A neutral Mg vacancy in MgScS2 (space group R-3m) (28-atom cell, from the pure elements) was studied in LDA (remark: doubtful: it includes the strain energy of another functional's geometry), where its defect formation enthalpy ΔHf equals -0.17 eV. the (100) LaIr2SnSb surface (space group P4/nmm) (8.8 Å thick layer) was studied in LDA, where its density of states N(E) averaged over approximately EF ± 0.2 eV equals 0.663 states/eV per atom. Vanadium incorporated on the germanium sublattice in alpha-PbO2-type GeO2 (1 of 8 replaced) was studied in PBEsol+U (remark: doubtful), where its computed widest gap in the density of states around EF equals 1.552 eV. Experimentally, undoped GeO2 (rutile, P42/mnm) has a band gap of 4.6 eV (single crystal, spectroscopic ellipsometry). Al substituting for Sn in SnHg3Se4 (space group I-42m) (1 in 4) was studied in GGA-PBEsol, where its energy of substitution equals -0.99 eV. Within MACE-MPA-0 (machine-learned potential), La2Y2Ge2O (space group I4/mmm) is found to have an elastic stiffness constant C44 of 25.05 GPa, a νH of 0.233, a polycrystalline longitudinal elastic wave velocity vl of 4.332 km s⁻¹, an isotropic aggregate VS of 2.555 km s⁻¹ and a θD from elastic constants of 290.2 K. BiSbOS2 (space group Cmc2_1) was studied in HSE06, where its optical transition energy (median) equals 4.549 eV. the (010) Pd2In surface (space group Pnma) (4.2 Å thick layer) was studied in GGA-PBEsol, where its computed E_gap equals 0.00 eV. Within r2SCANh, Al_Nb in Nb2O5 (space group P-1) (1 of 8 replaced) (remark: doubtful) is found to have a computed widest gap in the density of states around EF of 1.221 eV. Experiment gives Nb2O5 (phase not stated) a band gap of 3.4 eV (n-type). Within HISS, orthorhombic BaSi2 is found to have a computed widest gap in the density of states around EF of 1.429 eV and a computed occupied-unoccupied gap of 1.429 eV. Experiment gives it a band gap of 1.3 eV (orthorhombic BaSi2 type, 300 K, indirect). Within r²SCAN, In5GaSb6 (space group C2) is found to have a lattice parameter along the a axis of 14.49 Å, a unit-cell parameter b of 6.477 Å, a cell length c of 9.180 Å, a crystal density of 5.582 g/cm³, a mean nearest-neighbour (NN) spacing of 2.764 Å and a conventional-cell β of 108.4 degrees. A (001) film of WCr (roughly 13 Å in thickness, a {110} face of the cubic parent, outermost chromium substituted with manganese) was studied in r²SCAN (remark: doubtful), where its total magnetic moment per atom equals 0.21 μB/atom. Within LDA, Zr_Al in WAl12 (space group Im-3) (1 of 24 replaced) (remark: doubtful: it includes the strain energy of another functional's geometry) is found to have an energy of substitution of 0.00 eV. P_O (site 4 of 4) in Hf2SnGeO8 (space group Cmm2) (1 of 32 replaced) was studied in r²SCAN, where its computed widest gap in the density of states around EF equals 1.838 eV and its computed occupied-unoccupied gap equals 1.838 eV. Within AM05, neutral La_Pt in La3Pt2Si4 (space group C2/m) (27-atom cell, chemical potentials of the pure elements) (remark: doubtful: it includes the strain energy of another functional's geometry) is found to have a defect formation enthalpy ΔHf of 3.29 eV. Within r²SCAN, the (010) TaPt surface (space group Cmcm) (10.4 Å thick layer) is found to have an E_surf of 2.26 J m-2. As substituting for Cu in delafossite LaCuO2 (space group R-3m) (1 in 8) was studied in r²SCAN, where its total spin moment per cell equals 2 μB. Bi6O3GeS5 (space group Cm) (two dopants in close proximity) was studied in HSE06 (remark: doubtful: it includes the strain energy of another functional's geometry), where its pair interaction energy (negative = attractive) equals -1.383 eV. The (010) surface of HT-TiPtGe (space group Pnma) (3.9 Å film) was studied in MS-PBEl (remark: doubtful: it includes the strain energy of another functional's geometry), where its E_surf equals 1.78 J m-2. MnCd7As16 (space group C2) (intermediate defect pair) was studied in GGA-PBEsol, where its total spin moment per cell equals 9.984 μB, its largest on-site spin moment equals 4.174 μB and its pair interaction energy (negative = attractive) equals -0.028 eV. Within r2SCAN+D3(BJ)-ATM, the (001) CuBiO3 surface (space group P2_1/c) (12.6 Å thick layer) is found to have an ionization energy of 5.60 eV. LaAu2ZnAl (space group F222) was studied in SOGGA, where its volume per atom equals 20.2 Å³/atom. Na substituting for Ti in ramsdellite TiO2 (space group Pnma) (1 in 8) was studied in HSE06, where its computed widest gap in the density of states around EF equals 1.957 eV, its computed occupied-unoccupied gap equals 1.957 eV, its total spin moment per cell equals 3 μB and its largest on-site spin moment equals 1.011 μB. As measured, undoped TiO2 (phase not stated) has a band gap of 3.0 eV (298 K). La4FeCuCo2Ge8 (space group Cm) was studied in GGA-PBEsol, where its formation energy equals -0.70 eV/atom. Neutral V_S (next to 1 Pt and 2 Sn) in a sheet of Sn2PtS6 (27-site supercell) was studied in GGA-PBEsol (remark: doubtful), where its electron affinity χ equals 4.84 eV. Neutral Ge_Pd in Zr2PdGe2 (space group P4/mbm) (30-site supercell) was studied in PBEsol+DMFT, where its largest local d moment surviving at long times in the paramagnet equals 0.031 μB and its largest unscreened (instantaneous) d-shell local moment equals 0.778 μB. Tl4InBr5 (space group I4/m) was studied in PET-MAD-S 1.6 (machine-learned potential), where its elastic stiffness constant C44 equals 1.25 GPa, its νH equals 0.382, its polycrystalline longitudinal elastic wave velocity vl equals 2.066 km s⁻¹, its isotropic aggregate VS equals 0.903 km s⁻¹ and its θD from elastic constants equals 91.16 K. MgO (space group Fm-3m) was studied in vdW-DF2, where its optical absorption threshold at 10 per micron equals 5.304 eV, its optical reflectivity at a wavelength of 589 nm equals 7.658 %, its 589 nm refractive index equals 1.765, its optical extinction coefficient at a wavelength of 589 nm equals 0.000, its 193 nm refractive index equals 1.988 and its optical extinction coefficient at a wavelength of 193 nm equals 0.278. Experimentally, it has a refractive index of 1.74 (periclase, visible light). Within r2SCAN+SOC, W_Nb in NbMo7 (space group P4/mmm) (1 of 4 replaced) (remark: doubtful: it includes the strain energy of another functional's geometry) is found to have an energy of substitution of 0.44 eV. the (11-20) LaOH surface (space group R-3m) (8.0 Å thick layer) was studied in r²SCAN, where its electron affinity χ equals 1.04 eV. Within GGA-PBEsol, the (110) TiIrCoAl surface (space group P4mm) (8.5 Å thick layer) is found to have a WF of 4.70 eV. Within SevenNet-0 (machine-learned potential), Li2Ba2BiSb (space group Imma) is found to have a formation energy of -0.94 eV/atom. Within r²SCAN, Ba_Ca in alpha-ThSi2-type CaSi2 (1 of 10 replaced) is found to have a density of states N(E) averaged over approximately EF ± 0.4 eV of 0.269 states/eV per atom.